Calculated properties

According to HSE06@PBE, wurtzite boron arsenide [P6<sub>3</sub>mc] has a calculated maximum gap around the Fermi energy of 1.792 eV and a calculated ε(lowest unoccupied) − ε(highest occupied) of 1.792 eV. Experiment gives BAs (zincblende, F-43m) a band gap of 1.83 eV (single crystal, UV-Vis transmission).
According to PBEsol, the (100) surface of Fe2PtPd [I4/mmm] (3.8 Å film) has a D(E) averaged from about 0.2 eV below to about 0.2 eV above E<sub>F</sub> of 0.955 states/eV per atom, a spin polarization near E<sub>F</sub> of -58.74 % and a largest atomic spin magnetic moment of 3.027 μ_B.
According to PBEsol+D3(BJ), alpha-tin (110) (d<sub>slab</sub> = 9.4 Å, hydrogen termination) has an E<sub>vac</sub> − E<sub>VBM</sub> of 4.44 eV.
At the r²SCAN+rVV10 level, the point defect B<sub>C</sub> in triclinic Si<sub>7</sub>C [P-1] (1/4 substitution) shows a D(E) averaged from about 0.4 eV below to about 0.4 eV above E<sub>F</sub> of 0.097 states/eV per atom.
According to PBE, the (001) surface of orthorhombic PtSi [Pnma] (11.9 Å film) has a D(E) averaged from about 0.2 eV below to about 0.2 eV above E<sub>F</sub> of 0.316 states/eV per atom.
At the PBE+D3(BJ) level, monoclinic WSSe [Pm] shows a lattice constant a of 5.568 Å, a b-axis length of 3.217 Å and a c-axis lattice parameter of 12.49 Å.
According to MACE-MPA-0 (machine-learned potential), α-hafnium (10-10) (8.3 Å slab) has a γ<sub>surf</sub> of 1.82 J/m².
At the PBEsol level, t-zirconium dioxide (100) (9.1 Å slab) (remark: doubtful: it includes the strain energy of another functional's geometry) shows a γ<sub>surf</sub> of 1.53 J/m². In experiments on ZrO2 (tetragonal, P42/nmc), the mean surface energy is 0.9 J/m² (nanostructure, surface enthalpy, nanocrystalline samples, area from XRD crystallite size, oxide melt solution calorimetry).
At the PBEsol level, orthorhombic Ti<sub>2</sub>Al<sub>2</sub>CN (010) [Imm2] (8.3 Å slab) shows a D(E) averaged from about 0.2 eV below to about 0.2 eV above E<sub>F</sub> of 0.410 states/eV per atom.
At the PBE level, the (110) surface of tetragonal AlTaO<sub>4</sub> (aluminium tantalate) [I4<sub>1</sub>md] (4.6 Å slab) shows a γ<sub>surf</sub> of 0.93 J/m².
At the PBEsol level, the (11-20) surface of GaAlN2 [P3m1] (9.5 Å film) shows an E<sub>vac</sub> − E<sub>VBM</sub> of 5.88 eV.
At the PBE+D4 level, the (0001) surface of covellite CuS [P63/mmc] (21.6 Å film) shows a D(E) averaged from about 0.2 eV below to about 0.2 eV above E<sub>F</sub> of 0.250 states/eV per atom.
At the PBEsol level, C54-titanium disilicide (010) (4.1 Å slab) shows a mean nearest-neighbour (NN) spacing of 2.459 Å, a film thickness (nucleus to nucleus) of 3.015 Å and a smallest interatomic separation of 2.436 Å.
According to LDA, Ca6Ag6SbAsP4 [P-6] has an energy of mixing ΔE<sub>mix</sub> (reference states: Ca<sub>3</sub>Ag<sub>3</sub>AsP<sub>2</sub> and Ca<sub>3</sub>Ag<sub>3</sub>SbP<sub>2</sub>, both in space group P-62m) of 4.024 meV atom⁻¹.
According to LDA, orthorhombic nickel germanide (100) (8.0 Å slab) has an electron work function of 4.74 eV.
At the PBE level, tetrataenite (NiFe) shows a D(E) averaged from about 0.2 eV below to about 0.2 eV above E<sub>F</sub> of 0.623 states/eV per atom, a mean magnitude of the group velocity on the Fermi surface of 4.675 10⁵ m/s, a spin polarization near E<sub>F</sub> of -29.44 % and a largest atomic spin magnetic moment of 2.565 μ_B. Experiment gives NiFe (alloy, Fm-3m) an ordered moment of 2.6 μB (for Fe, neutron diffuse scattering).